Computed values

According to DFT (r2SCAN), Rh2AgCu3 (Pm) has a density of states within about 0.2 eV of the Fermi level of 0.756 states/eV per atom.
According to DFT (r2SCAN), NbW2Mo2 (Cm) (+2.4% biaxial strain in the (001) plane) has a density of states within about 0.2 eV of the Fermi level of 0.441 states/eV per atom, an energy relative to the unstrained cell of 22.56 meV/atom and a mean in-plane stress, positive in tension of 9.444 GPa.
At the DFT-PBE level, TiLi (P4/nmm) shows a density of states within about 0.2 eV of the Fermi level of 0.869 states/eV per atom.
At the DFT-PBE level, A15 Ta3Si (Pm-3n) (+3% uniaxial strain along [110], other dimensions held) shows a density of states within about 0.2 eV of the Fermi level of 1.078 states/eV per atom, an energy relative to the unstrained cell of 13.14 meV/atom and a uniaxial stress, positive in tension of 8.190 GPa.
At the DFT (r2SCAN) level, Ru5Pt3 (P-6m2) (+1% biaxial strain in the (0001) plane) shows a density of states within about 0.2 eV of the Fermi level of 1.110 states/eV per atom, an energy relative to the unstrained cell of 4.856 meV/atom and a mean in-plane stress, positive in tension of 5.284 GPa.
At the DFT-PBE level, MoC (F-43m) shows a density of states within about 0.2 eV of the Fermi level of 0.632 states/eV per atom and a mean Fermi velocity of 3.658 10⁵ m/s.
According to PBE+D3(BJ), Sc2Bi2Te3 (R-3m) has a density of states within about 0.2 eV of the Fermi level of 1.032 states/eV per atom.
At the vdW-DF-cx level, SrCaFeBiO6 (F-43m) (on the lattice of BaCaFeBiO6) (remark: doubtful) shows a density of states within about 0.2 eV of the Fermi level of 0.170 states/eV per atom and a spin polarisation near the Fermi level of -79.23 %.
At the DFT (LDA) level, WGeSi (I4mm) shows a density of states within about 0.2 eV of the Fermi level of 0.162 states/eV per atom and a mean Fermi velocity of 4.793 10⁵ m/s.
At the DFT-PBE level, CoNi4Cu5 (P-6m2) (-0.75% biaxial strain in the (0001) plane) (remark: doubtful) shows a density of states within about 0.2 eV of the Fermi level of 1.120 states/eV per atom, an energy relative to the unstrained cell of 1.584 meV/atom and a mean in-plane stress, positive in tension of -2.888 GPa.
According to DFT-PBEsol, Li3La (Pm-3m) has a density of states within about 0.2 eV of the Fermi level of 1.576 states/eV per atom, a mean Fermi velocity of 1.415 10⁵ m/s and an energy relative to the Fm-3m structure of 81.41 meV/atom.
According to r2SCAN+D4, Ca2CdZnS4 (P4/mmm) (remark: doubtful) has a density of states within about 0.2 eV of the Fermi level of 0.022 states/eV per atom.
At the DFT (LDA) level, Cr2OSe (P-4m2) (remark: not the ground state) shows a density of states within about 0.2 eV of the Fermi level of 0.567 states/eV per atom, a mean Fermi velocity of 1.761 10⁵ m/s, a spin polarisation near the Fermi level of 39.62 % and a largest spin moment on one atom of 2.137 μB.
At the DFT-PBEsol level, Ta2Nb3P5 (R-3m) shows a density of states within about 0.2 eV of the Fermi level of 0.652 states/eV per atom.
In the lab, NbC (Fm-3m) shows a shear modulus of 188 GPa (B1, 300 K), a Young's modulus of 429 GPa (polycrystal, 300 K, nanoindentation), a C11 of 620 GPa (rock salt, single crystal) and a C12 of 200 GPa (rock salt, single crystal). At the optB88-vdW level, rock-salt NbC (Fm-3m) shows a density of states within about 0.2 eV of the Fermi level of 0.381 states/eV per atom, a mean Fermi velocity of 7.855 10⁵ m/s, a shear modulus (Hill average) of 197.1 GPa, a Young's modulus (Hill average) of 483.7 GPa, an elastic constant C11 of 645.1 GPa and an elastic constant C12 of 120.3 GPa.
At the DFT-PBE level, ReMoO6 (P4/mmm) shows a density of states within about 0.2 eV of the Fermi level of 0.160 states/eV per atom.
According to LDA+SOC, W6PtAl (Pm-3) (+1% biaxial strain in the (001) plane) has a density of states within about 0.2 eV of the Fermi level of 0.537 states/eV per atom.
At the LAK level, Mo3NbC3Si (Immm) (on the lattice of Ta3NbC3Si) shows a density of states within about 0.2 eV of the Fermi level of 0.724 states/eV per atom.
According to DFT-PBEsol, double perovskite Ba2CoWO6 has a density of states within about 0.2 eV of the Fermi level of 0.463 states/eV per atom, a spin polarisation near the Fermi level of -99.93 %, a shear modulus (Hill average) of 63.36 GPa, a Young's modulus (Hill average) of 166.5 GPa, an elastic constant C11 of 203.0 GPa and an elastic constant C12 of 122.2 GPa.
According to DFT-PBE, InGaAsBi (Pmm2) (+1.2% biaxial strain in the (100) plane) has a density of states within about 0.2 eV of the Fermi level of 0.135 states/eV per atom, an energy relative to the unstrained cell of 1.983 meV/atom and a mean in-plane stress, positive in tension of 0.755 GPa.
At the revPBE level, TiVSi4 (F222) (-3.6% biaxial strain in the (100) plane) shows a density of states within about 0.2 eV of the Fermi level of 0.280 states/eV per atom.
At the WC level, CoPt2NiSi4 (Pm) shows a density of states within about 0.2 eV of the Fermi level of 0.298 states/eV per atom.
At the DFT-PBEsol level, MnVAs2Br2 (Pm) (+3% shear strain between [010] and [001]) (remark: doubtful) shows a density of states within about 0.2 eV of the Fermi level of 0.418 states/eV per atom and a spin polarisation near the Fermi level of 7.43 %.
At the DFT (r2SCAN) level, Al4NPSb2 (R3m) (at 1 GPa) shows a density of states within about 0.2 eV of the Fermi level of 0.095 states/eV per atom.
At the revPBE level, MnIn2TiO6 (P-6m2) (remark: doubtful: the average over energy may be far from the value at the Fermi level itself, and can even change the other way) shows a density of states within about 0.2 eV of the Fermi level of 0.349 states/eV per atom and a spin polarisation near the Fermi level of 31.06 %.
According to vdW-DF-C09, Cu2ZnSnO4 (P4mm) (remark: doubtful: it relaxed to a cell whose proportions differ from the given one's by over 8%) has a density of states within about 0.2 eV of the Fermi level of 0.321 states/eV per atom.
At the optB88-vdW level, HfTaC2 (R-3m) shows a density of states within about 0.2 eV of the Fermi level of 0.289 states/eV per atom and a mean Fermi velocity of 7.349 10⁵ m/s.
At the DFT-PBE level, PtNiGeSi (P21/m) shows a density of states within about 0.2 eV of the Fermi level of 0.346 states/eV per atom.
At the DFT (r2SCAN) level, HfTaO4 (R-3m) shows a density of states within about 0.2 eV of the Fermi level of 0.891 states/eV per atom.
At the PW91 level, YNi2B2C (I4/mmm) shows a density of states within about 0.2 eV of the Fermi level of 0.486 states/eV per atom.
At the DFT-PBE level, D03 Cu3Al shows a density of states within about 0.2 eV of the Fermi level of 0.273 states/eV per atom and a mean Fermi velocity of 11.73 10⁵ m/s.
At the r2SCAN+rVV10 level, AgZn (R-3m) (on the lattice of CuZn) shows a density of states within about 0.2 eV of the Fermi level of 0.228 states/eV per atom and a mean Fermi velocity of 13.20 10⁵ m/s.